Simulation summary

At the DFT-LDA level, SnGe2O6 [C222, #21] shows a lattice parameter a of 5.448 Å, a lattice parameter b of 9.703 Å, a unit-cell edge length c of 6.103 Å, a ρ of 3.705 g/cc and a nearest-neighbor distance averaged over all atoms of 1.747 Å. At the PBE+D3(BJ) level, ordered SnS0.5Se1.5 [P3m1, #156] (under 3 GPa pressure) shows a lattice parameter a of 3.753 Å, a unit-cell edge length c of 11.28 Å, a ρ of 6.112 g/cc, a nearest-neighbor distance averaged over all atoms of 2.662 Å, a minimum distance from Sn to its nearest neighbors of 2.603 Å and a maximum first-shell bond length around tin of 2.697 Å. At the rev-vdW-DF2 level, GeSn2C3 [P3m1, #156] (under 8 GPa pressure) shows a lattice parameter a of 2.976 Å, a unit-cell edge length c of 10.96 Å, a ρ of 6.839 g/cc, a nearest-neighbor distance averaged over all atoms of 1.962 Å, a minimum distance from C to its nearest neighbors of 1.445 Å and a maximum first-shell bond length around carbon of 1.794 Å. According to PBE+U, Y2MnAsO7 [Imma] has a lattice parameter a of 6.969 Å, a lattice parameter b of 7.311 Å and a unit-cell edge length c of 10.12 Å. According to PBE+U, Ni9Cr3O16 [P-4m2, #115] has a lattice parameter a of 5.876 Å and a unit-cell edge length c of 8.346 Å. At the GGA-PBEsol level, SnRuSr2O6 [P4/mmm, #123] shows a lattice parameter a of 3.950 Å, a unit-cell edge length c of 8.121 Å, a ρ of 6.435 g/cc and a nearest-neighbor distance averaged over all atoms of 2.143 Å. At the PBE+U level, Na4HgCrO5 [Cmcm] shows a lattice parameter a of 9.859 Å, a lattice parameter b of 5.788 Å and a unit-cell edge length c of 11.02 Å. At the GGA-PBE level, tavorite LiHFePO5 (NM calculation) shows a lattice parameter a of 5.087 Å, a lattice parameter b of 5.267 Å, a unit-cell edge length c of 7.084 Å, a ρ of 3.491 g/cc and a nearest-neighbor distance averaged over all atoms of 1.521 Å. When LiHFePO5 (tavorite, P-1) is measured, the density is 3.29 g/cm³ (natural mineral, minor Mn). When LiHFePO5 (P-1) is measured, a = 5.353, b = 7.29, c = 5.119 Å (powder diffraction, on the paper's own axes). According to r²SCAN, TiTaSi4 [F222] (+2% biaxial strain in the (010) plane) has a lattice parameter a of 4.883 Å, a lattice parameter b of 8.254 Å, a unit-cell edge length c of 8.760 Å, a ρ of 6.418 g/cc, a nearest-neighbor distance averaged over all atoms of 2.574 Å and a minimum distance from Si to its nearest neighbors of 2.538 Å. According to GGA-PBE, TaOS [Cmmm, #65] (under 8 GPa pressure) has a lattice parameter a of 6.684 Å, a lattice parameter b of 8.465 Å, a unit-cell edge length c of 3.173 Å, a ρ of 8.474 g/cc, a nearest-neighbor distance averaged over all atoms of 2.166 Å and a minimum distance from Ta to its nearest neighbors of 2.036 Å. At the GGA-PBE level, MgZn3O4 [Amm2] shows a lattice parameter a of 3.295 Å, a lattice parameter b of 7.928 Å, a unit-cell edge length c of 7.903 Å, a ρ of 4.576 g/cc, a nearest-neighbor distance averaged over all atoms of 1.971 Å and a minimum distance from Zn to its nearest neighbors of 1.967 Å. According to PBE+D3(BJ), Sb2Se2Te [R-3m, #166] has a lattice parameter a of 4.109 Å, a unit-cell edge length c of 28.58 Å, a ρ of 6.307 g/cc, a nearest-neighbor distance averaged over all atoms of 2.880 Å, a minimum distance from Te to its nearest neighbors of 3.132 Å and a maximum first-shell bond length around tellurium of 3.132 Å. Experimentally, it has a = 4.12, c = 29.5 Å (hexagonal, single crystal, approximate, end of single-phase solid solution range).